crystal	symmetry	system	method	remark	result	experiment
RhCo$_{2}$Ni	Pmm2, #25	-	PET-OMat-S (machine-learned potential)	-	shear modulus (VRH average) 91.48 GPa; VRH Young's modulus 229.3 GPa; Poisson's ratio (Voigt–Reuss–Hill average) 0.253; isotropic aggregate V$_{P}$ 5.307 km s⁻¹; transverse sound velocity v$_{t}$ of the polycrystalline aggregate 3.051 km s⁻¹; Debye temperature derived from elastic moduli 443.0 K	-
3C-silicon carbide	-	(001) biaxial strain, ε$_{∥}$ = +3%, ε$_{⊥}$ = 0	Tersoff (force field)	-	lowest zone-center optical phonon frequency (negative if imaginary) 893.0 cm⁻¹	-
ordered HgS$_{0.5}$Se$_{0.5}$	Pmc2$_{1}$, #26	-	Stillinger-Weber (force field)	-	volume 26.6 Å³ per atom	-
Ag	Fm-3m	-	GGA-PBE	-	B$_{0}$ 93 GPa	bulk modulus 100 GPa (approximate value)
PbSn$_{3}$O$_{4}$	-	nanosheet	GGA-PBEsol	doubtful	conduction band minimum below the vacuum level 2.87 eV	-
Sr$_{2}$LaTaAs$_{4}$	C2/m, #12	-	GGA-PBE	-	volume 26.7 Å³ per atom	-
ordered Mg$_{0.4}$Zn$_{0.6}$O	Imm2, #44	-2.25% biaxial strain parallel to (001)	PET-OMAD-S (machine-learned potential)	-	volume 11.7 Å³ per atom	-
Y$_{3}$Sc$_{3}$InN$_{7}$	R3m, #160	-1.5% biaxial strain parallel to (0001)	PET-OMat-S (machine-learned potential)	-	volume 12.8 Å³ per atom	-
Mg$_{2}$InAlO$_{5}$	P6$_{3}$/mmc, #194	-	GGA-PBEsol	doubtful	hole effective mass (harmonic mean over directions) 2.266 mₑ	-
gallium(III) nitride	-	strained +3.6% in shear between [0001] and [11$\bar{2}$0]	PET-OMAD-S (machine-learned potential)	-	strain energy 4.033 meV/atom; shearing stress (τ) 3.105 GPa	-
α-copper indium diselenide	-	strained +1.5% in shear between [100] and [001]	DFT-LDA	-	strain energy 0.500 meV/atom; shearing stress (τ) 0.450 GPa	-
ordered ZnS$_{0.6}$Te$_{0.4}$	I$\bar{4}$m2, #119	-	GGA-PBE	-	volume 23.6 Å³ per atom	-
B$_{13}$N$_{2}$	R$\bar{3}$m, #166	at 16 GPa	r²SCAN	-	volume 6.8 Å³ per atom	B13N2 (R-3m) at ambient pressure: volume 7.00 Å³/atom (297 K, diffraction)
MnP-type palladium monogermanide	Pnma, #62	-	DFT-LDA	-	density of electronic states g(E) within roughly 0.2 eV on either side of the Fermi level 0.249 states/eV per atom	-
fluorite-type nickel disilicide	-	-	GGA-PBEsol	-	volume 13.2 Å³ per atom	volume 13.17 Å³/atom (diffraction)
NbSnS$_{3}$Se	P3m1, #156	-	LDA (VWN)	-	theoretical energy gap 0.00 eV	-